First-principles data

Q: What does DFT (r2SCAN) give for CdZnSn2O6 (R3) (-0.5% uniaxial strain along [11-20])?
A: The average transverse strain is 0.186 %.

When unstrained HgTe (F-43m) is measured, the volume is 33.85 Å³/atom (diffraction).
Task: estimate the DFT (PBE) result for HgTe (mercury(II) telluride) (F-43m) (-0.8% axial strain in the [110] direction).
Answer: mean atomic volume 36.8 Å^3/atom

Task: estimate the DFT-LDA result for CaCl4Sn (P4/nmm).
Answer: conduction-band effective mass 0.60 m_e

Q: What does DFT-LDA give for Ba2BiO6Ta (Fm-3m)?
A: The mean atomic volume is 15.3 Å^3/atom.